{"compound": "tetragonal ZnRu₃Zr₈", "space_group": "No. 123", "method": "DFT-r2SCAN", "volume [A^3/atom]": 19.4}
{"compound": "CoPt5", "space_group": "P4/mmm", "method": "DFT (LDA)", "magnetic moment [μ_B/atom]": 0.43}
{"compound": "tetragonal Al₄Ni₃Ru₂Ta", "space_group": "No. 99", "method": "SevenNet-0 (machine-learned potential)", "Voigt–Reuss–Hill shear modulus [GPa]": 49.61, "VRH Young's modulus [GPa]": 137.1, "C11 [GPa]": 238.8, "C12 [GPa]": 176.7, "C13 [GPa]": 166.3, "C33 [GPa]": 248.9}
{"compound": "C2F6Se", "space_group": "P21/m", "system": "at 4.5 GPa", "method": "PET-OMat-S+D3(BJ) (machine-learned potential)", "volume [A^3/atom]": 12.2}
{"compound": "rhombohedral Mo₂V₃Nb₂", "space_group": "No. 166", "method": "MACE-MPA-0 (machine-learned potential)", "remark": "without LO-TO splitting", "highest Γ-point phonon frequency [1/cm]": 247}
{"compound": "AgF", "system": "2D sheet, biaxial in-plane strain ε = -2%", "method": "DFT-r2SCAN", "ΔE vs. the undeformed cell [meV/atom]": 4.978, "mean normal membrane stress (tension positive) [N/m]": -0.980}
{"compound": "wurtzite InAs", "system": "under uniaxial strain of +1% in the [0001] direction", "method": "DFT-HSE06", "calculated band-gap energy [eV]": 0.40, "lab value": "InAs (wurtzite, P63mc): band gap = 0.48 eV (nanostructure, 10 K, polarized photocurrent spectroscopy)"}
{"compound": "1T-NbS₂", "system": "under uniaxial strain of -1% in the [11-20] direction", "method": "MVS", "density of electronic states g(E) within roughly 0.2 eV on either side of the Fermi level [states/eV per atom]": 0.581, "Fermi velocity averaged over the Fermi surface [10⁵ m/s]": 4.620}
{"compound": "monoclinic Pt₆Sr₂Si", "space_group": "No. 12", "method": "DFT (LDA)", "density of electronic states g(E) within roughly 0.2 eV on either side of the Fermi level [states/eV per atom]": 0.338}
{"compound": "Pd3Pt3Al8", "space_group": "P2/m", "method": "DFT-r2SCAN", "density of electronic states g(E) within roughly 0.4 eV on either side of the Fermi level [states/eV per atom]": 0.255}
{"compound": "rhombohedral InKCl₃", "space_group": "No. 148", "method": "DFT (LDA)", "enthalpy of formation [eV per atom]": -1.70}
{"compound": "cubic CoPbNaH₆", "space_group": "No. 216", "method": "MACE-MPA-0 (machine-learned potential)", "K0 [GPa]": 41}